Simulation summary

| Formula | Symmetry | Case | Method | Result | measured |
|---|---|---|---|---|---|
| Na₂CrO₄ | Cmcm, #63 | nitrogen atom occupying an oxygen lattice site (N(O)) (3-fold site), 4.17% N | DFT-r2SCAN | calculated largest gap near EF 1.377 eV; calculated energy of the lowest unoccupied state relative to the highest occupied state 0.911 eV | - |
| Mg2SiO4 | Fd-3m | neutral Mg vacancy, 56-atom cell | r2SCAN+rVV10 | calculated largest gap near EF 5.547 eV; calculated energy of the lowest unoccupied state relative to the highest occupied state 0.000 eV | undoped Mg2SiO4 (forsterite, Pnma): band gap = 8.4 eV (single crystal) |
| ordered ZnS₀.₅Se₀.₅ | P3m1, #156 | lithium atom occupying a zinc lattice site (Li(Zn)) (next to 3 S and 1 Se), 25% Li | revPBE | calculated largest gap near EF 1.940 eV; calculated energy of the lowest unoccupied state relative to the highest occupied state 0.000 eV | - |
| Sn₄Ge₂Se₃Te₃ | P3m1, #156 | neutral tin vacancy (V(Sn)) (site 2 of 4), 36-atom cell | DFT-PBE | calculated largest gap near EF 0.485 eV; calculated energy of the lowest unoccupied state relative to the highest occupied state 0.000 eV | - |
| ordered In₀.₅Ga₀.₅AlO₃ | R3, #146 | neutral native oxygen interstitial (Oᵢ), 40-atom cell | HSE06@PBE | calculated largest gap near EF 4.626 eV; calculated energy of the lowest unoccupied state relative to the highest occupied state 4.626 eV | - |
| ordered Hf₀.₂₅Zr₀.₂₅Ti₀.₅O₂ | Cmm2, #35 | vanadium atom occupying a titanium lattice site (site 1 of 2), 25% V | DFT-r2SCAN | calculated largest gap near EF 0.862 eV; calculated energy of the lowest unoccupied state relative to the highest occupied state 0.669 eV | - |
| wurtzite BP | - | silicon atom occupying a phosphorus lattice site (Si(P)), 1 in 18 | DFT-r2SCAN | calculated largest gap near EF 1.072 eV; calculated energy of the lowest unoccupied state relative to the highest occupied state 0.000 eV | undoped BP (adamantine, F-43m): band gap = 2.0 eV (300 K) |
| stishovite (SiO₂) | P4₂/mnm, #136 | neutral fluorine in an interstitial position (Fᵢ), 24-atom cell | DFT (LDA) | calculated largest gap near EF 3.927 eV; calculated energy of the lowest unoccupied state relative to the highest occupied state 0.870 eV | undoped SiO2 (P42/mnm): optical gap = 8.75 eV (single crystal, 290 K, optical absorption threshold) |
| AlBN₂ | P4̄m2, #115 | neutral nitrogen vacancy (V(N)), under -1.2% of biaxial strain in the (001) plane, 64-atom cell | HSE06@PBE | calculated largest gap near EF 2.293 eV; calculated energy of the lowest unoccupied state relative to the highest occupied state 1.088 eV; net magnetic moment of the simulation cell (spin only) 1 μ_B; largest atomic spin magnetic moment 0.054 μ_B | - |
| CuAu-ordered Ga2PAs | P-4m2 | neutral H interstitial, under +1% of biaxial strain in the (001) plane, 32-atom cell | WC | calculated largest gap near EF 0.691 eV; calculated energy of the lowest unoccupied state relative to the highest occupied state 0.000 eV | undoped Ga2PAs (alloy, F-43m): band gap = 2.0 eV (300 K) |
| galena (PbS) | Fm-3m | - | DFT-PBEsol | calculated largest gap near EF 0.393 eV; calculated energy of the lowest unoccupied state relative to the highest occupied state 0.393 eV | band gap = 0.41 eV (direct) |
| hexagonal CdTe | - | neutral oxygen in an interstitial position (Oᵢ), 36-atom cell | DFT-HSE06 | calculated largest gap near EF 1.694 eV; calculated energy of the lowest unoccupied state relative to the highest occupied state 1.694 eV | CdTe (P63mc): band gap = 1.47 eV (film, UV-Vis absorption) |